DFT results

At the r²SCAN level, the (100) surface of tetragonal CeCu2Si2 (I4/mmm) (film thickness 6.0 Å) shows a γ_surf of 1.74 J/m².
At the HSE06 level, the (100) surface of tetragonal ScNi2P2 (I4/mmm) (film thickness 3.7 Å) shows an average DOS within approximately ±0.2 eV of the Fermi level of 0.358 states/eV per atom.
According to vdW-DF2, tetragonal TiNb (I4/mmm) has an average DOS within approximately ±0.2 eV of the Fermi level of 1.882 states/eV per atom.
At the HSE06 level, orthorhombic RhPd2Pt6 (Immm) shows a volume of 14.9 Å³ per atom.
At the PBEsol level, Cl substituting for B in BaB6 (Pm-3m) (2.08% Cl) shows a unit-cell edge length a of 4.267 Å, an average nearest-neighbor distance at the 5-coordinate dopant site of 2.230 Å and a per-atom volume change ΔV/V0 of 1.882 %.
According to PET-OMat-S (machine-learned potential), cubic Ca4CdAg3 (Im-3m) has a polycrystalline shear modulus in the Voigt-Reuss-Hill approximation of 15.31 GPa, a Young's modulus E in the Hill approximation of 39.88 GPa, a highest zone-center phonon frequency of the computed cell of 183.4 cm^-1, an alloy formation enthalpy from the Pm-3m parent compounds CaAg and CaCd of 16.24 meV/atom, a ν (Hill average) of 0.302 and a polycrystalline longitudinal elastic wave velocity vl of 3.408 km s⁻¹.
At the LDA level, the neutral point defect V_{Cd} (site 2 of 4) in trigonal MgCd2ZnO4 (P3m1) (48-atom supercell) (remark: doubtful: the moment doesn't fit the electron count, so bands are partly filled on this k-mesh) shows a calculated widest band gap in the vicinity of the Fermi level of 0.212 eV and a calculated HOMO-LUMO energy gap ΔEHL of 0.000 eV.
At the r²SCAN level, the neutral point defect V_{In} (site 3 of 4) in triclinic In4Al2P5Sb (P1) (48-atom supercell) shows a mean outward NN displacement Δr around the defect of -0.199 Å and a largest host-atom relaxation distance of 0.327 Å.
According to PBEsol, the (100) surface of orthorhombic BaCuSnSb (Cmcm) (film thickness 11.8 Å) has a γ_surf of 0.75 J/m².
According to PBEsol, orthorhombic In2BiSbO8 (Immm) has a ΔEf of -1.41 eV per atom.
According to PBEsol, the neutral point defect V_{Sc} (next to 2 Al, 6 Mg and 6 Sc) in orthorhombic Mg5Sc6Al (Cmmm) (36-atom supercell, elemental reference states) has a formation energy E_f of 1.71 eV.
At the r2SCAN+D3(BJ)-ATM level, the neutral point defect V_{N} in cubic Mg2Sc6N (Fm-3m) (36-atom supercell, elemental reference states) shows a formation energy E_f of 5.00 eV.
At the HSE06 level, α-BaCu2Se2 shows a calculated VBM–CBM gap of 1.65 eV. In experiments on BaCu2Se2 (Pnma), the band gap is 1.63 eV (diffuse reflectance).
At the r²SCAN level, monoclinic dichlorobis(hydrazine)manganese(II) (C2/m) shows a max. atomic spin moment ms of 4.444 Bohr magnetons.
At the optB88-vdW level, the point defect As_{Si} (site 5 of 5) in trigonal CoPtNi2Si5 (P3m1) (1 of 20 replaced) shows an average DOS within approximately ±0.4 eV of the Fermi level of 0.390 states/eV per atom.
According to HISS, the (100) surface of tetragonal V8Mo (I4/mmm) (film thickness 8.9 Å) has a calculated VBM–CBM gap of 0.00 eV.
At the r²SCAN level, the (110) surface of V2Sn (I4/mmm) (9.1 Å film) shows a calculated VBM–CBM gap of 0.00 eV.
According to r²SCAN, the (10-11) surface of rhombohedral Nb6Cu7 (R-3m) (film thickness 8.4 Å) has a calculated VBM–CBM gap of 0.00 eV.
According to PBEsol, Mn substituting for Co (site 2 of 2) in Co3NiAl4 (P4/mmm) (1 in 12) (remark: doubtful) has a total magnetic moment per cell of 0.315 Bohr magnetons.
According to PBEsol, the point defect In_{Sn} in cubic WSnO4 (P2_13) (1 of 4 replaced) has a total magnetic moment per cell of 1 Bohr magnetons and a max. atomic spin moment ms of 0.405 Bohr magnetons.
At the TASK level, Ga5NP4 (I-4) shows an electron effective mass of 0.16 m0.
According to r²SCAN, the (010) surface of monoclinic Cu3O2F2 (P2_1/c) (film thickness 9.0 Å) (remark: doubtful: two programs disagree under PBEsol) has a net magnetic moment μ of 0.43 Bohr magnetons per atom.
At the rVV10 level, monoclinic PtTa2S4Se2 (C2/m) shows a ΔEf of -0.86 eV per atom.
According to r²SCAN, the point defect Sb_{Bi} in rhombohedral K2InBiBr6 (R3) (1 of 4 replaced) has a unit-cell edge length a of 8.055 Å, a cell length c of 20.76 Å, an average nearest-neighbor distance at the 6-coordinate dopant site of 2.830 Å and a per-atom volume change ΔV/V0 of -0.551 %.